First-principles data

[PBEsol] CaIrFeGe2 (F222) (remark: doubtful: it relaxed to a cell whose proportions differ from the given one's by over 8%): density of states within about 0.4 eV of the Fermi energy = 0.691 states/eV per atom, spin polarisation near the Fermi level = -41.33 %, max. atomic spin moment m_s = 0.885 Bohr magnetons
[MACE-MPA-0 (machine-learned potential)] CuIn₂AsSe₂ (I4̄m2), (001) in-plane biaxial strain of -1.5%: lowest Γ-point phonon frequency excluding acoustic modes (imaginary reported as negative) = 46.77 1/cm
[PBEsol] EuMnCoP₂ (I4̄m2): calculated density = 7.514 g/cc, mean NN distance = 2.361 angstrom, cell length a = 3.791 angstrom, unit-cell parameter c = 10.08 angstrom, average distance from the Eu site to its 22 nearest neighbors = 3.268 angstrom
[AM05] cubic CaGeO₃ perovskite (Pm3̄m): n_e − n_o = 0.000
[AM05] LaCoSb₂ (P4/nmm): calculated energy gap = 0.00 eV
[r2SCAN+rVV10] SnPt₄S₃Se₇ (P3m1): volume = 21.3 Å³/atom
[PBEsol on HSE06 bands + spin-orbit coupling] SrZnSi₂N₄ (I4̄): orientation-averaged electron mobility at room temperature = 99.91 cm² V⁻¹ s⁻¹, μ_e,ab (300 K) = 102.8 cm² V⁻¹ s⁻¹, electron mobility parallel to c at room temperature = 94.25 cm² V⁻¹ s⁻¹
[r²SCAN] ZrMoZn₄ (F4̄3m), (111) in-plane biaxial strain of +0.5%: volume = 15.0 Å³/atom
[r²SCAN] LaBiSc2O6 (R3) (remark: without LO-TO splitting): highest optical phonon frequency at Γ = 678 1/cm
[r²SCAN] TiO₂-II (Pbcn), -1.2% strain applied along the [010] axis: cell length a = 4.568 angstrom, b-axis lattice constant = 5.447 angstrom, unit-cell parameter c = 4.904 angstrom, calculated density = 4.347 g/cc, mean NN distance = 1.870 angstrom, minimum first-shell distance around Ti = 1.870 angstrom [experimental value: TiO2 (Pbcn): a = 4.531, b = 5.501, c = 4.906 Å (powder, on the paper's own axes); unstrained TiO2 (srilankite, Pbcn): density 4.37 g/cm³]
[PBEsol] RuCoNiAl₃ (P4mm), (001) in-plane biaxial strain of -2%: electrical resistivity at 300 K = 9.2 micro-ohm cm
[r2SCAN+rVV10] ZrPd₂Sn (P6₃/mmc): volume = 18.4 Å³/atom
[r2SCAN+rVV10] SrCoZn₆ (P4/mmm): density of states within about 0.2 eV of the Fermi energy = 0.453 states/eV per atom, spin polarisation near the Fermi level = -7.84 %, max. atomic spin moment m_s = 1.675 Bohr magnetons
[WC] WRu2Zn (P4/mmm): E_f = -0.09 eV/atom
[PBEsol] L10 PtPd (P4/mmm): E_f = -0.03 eV/atom
[HSE12] Cu3AsSe4 (P-43m): density of states within about 0.4 eV of the Fermi energy = 0.158 states/eV per atom
[HSE06] ScRh₂In (Fm3̄m): lowest Γ-point phonon frequency excluding acoustic modes (imaginary reported as negative) = 170.9 1/cm
[PBEsol] Sr₂CaAu (P4mm): E_f = -0.37 eV/atom
[PBEsol] Na₆OS₂ (P3̄m1): ε(0) = 20.0
[PET-MAD-S 1.6+D3(BJ) (machine-learned potential)] Cd₅HgSe₃Te₃ (P3m1): single-crystal elastic constant C44 = 7.01 GPa, Poisson's ratio (Voigt–Reuss–Hill average) = 0.391, longitudinal wave velocity of the polycrystalline aggregate = 3.067 km s⁻¹, polycrystalline transverse sound velocity = 1.298 km s⁻¹, θ_D^el = 138.3 K
[r2SCAN+SOC] Ga₃BP₃Sb (Amm2): calculated energy gap = 1.03 eV
[HSE06] Y₆P₃TeSe₂ (C2/m), in the Sc₆P₃TeSe₂ lattice: density of states within about 0.4 eV of the Fermi energy = 0.254 states/eV per atom
[r2SCAN+rVV10+SOC] pyrochlore Lu₂Ti₂O₇, +1% axial strain along [001] at fixed cross-section: calculated energy gap = 3.02 eV
[r²SCAN] YSc₂InN (P4/mmm), +0.75% strain applied along the [110] axis: mean strain normal to the load axis = -0.112 %